Computed values

hcp Ag, +4.5% [0001]/[112̄0] shear strain by EAM (force field) (remark: without LO-TO splitting) → top optical phonon 174 cm-1
tetragonal Ti₂ZrRh in #123 by r²SCAN (remark: without LO-TO splitting) → top optical phonon 257 cm-1
rhombohedral BeZn₄S₃Te₂ in #160, under biaxial strain of -1% in the (101̄0) plane by PET-OMat-S (machine-learned potential) (remark: without LO-TO splitting) → top optical phonon 500 cm-1
HfFe4Pd in F-43m by r²SCAN (remark: without LO-TO splitting) → top optical phonon 368 cm-1
In2Al3As3Sb2 in R3m by PET-OMat-S (machine-learned potential) (remark: without LO-TO splitting) → top optical phonon 334 cm-1
trigonal Ga₄P₂AsSb in #156 by PBEsol (remark: without LO-TO splitting) → top optical phonon 354 cm-1
wolframite-type ScTaO₄ by PBEsol (remark: without LO-TO splitting) → top optical phonon 816 cm-1
scheelite-type YVO₄ by PBEsol (remark: without LO-TO splitting) → top optical phonon 832 cm-1; vs lab value: highest zone-centre phonon = 829 cm⁻¹ (Raman)
monoclinic Ni₄MgSb in #12 by MACE-MPA-0 (machine-learned potential) (remark: doubtful; without LO-TO splitting) → top optical phonon 281 cm-1
tetragonal Au₁₀CoNi in #139 by PET-OMat-S (machine-learned potential) (remark: not the ground state; without LO-TO splitting) → top optical phonon 198 cm-1
moganite (SiO2) in C2/c, +1.5% biaxial strain in the (010) plane by r2SCAN+D3(BJ)-ATM (remark: without LO-TO splitting) → top optical phonon 1203 cm-1; vs lab value: unstrained SiO2 (P42/mnm): highest zone-centre phonon = 966.2 cm⁻¹ (Raman)
tetragonal Ga₂AlP₂Sb in #119 by PBEsol (remark: without LO-TO splitting) → top optical phonon 412 cm-1